With r²SCAN+D4, we obtain for 2H-TaTe2 in P63/mmc a largest atomic moment of 0.46 μB, a magnetisation of 0.00 T and a lead of parallel spins over the best other order of -15 meV per magnetic atom.
Calculations on orthorhombic Zn3Sn2P4Te in Cmc2_1, No. 36 with r²SCAN+rVV10 yield a free path beyond which half of the heat is carried at 300 K by the Boltzmann equation in r2SCAN of 204.2 nm and a share of the heat-carrying phonons' scattering that is by four-phonon collisions at 300 K by the Boltzmann equation in r2SCAN of 15.0 %.
Calculations on monoclinic SnSi7N10 in P2_1/m, No. 11 with r2SCAN yield a volume of 12.4 Å³/atom.
Experimentally, BaYMn2O5 (P4/nmm) has a saturation moment per atom of 0.1056 μB (powder, magnetization). Calculations on tetragonal BaYMn2O5 in P4/nmm, No. 129 with r²SCAN+U yield a net magnetic moment of 0.00 μB/atom.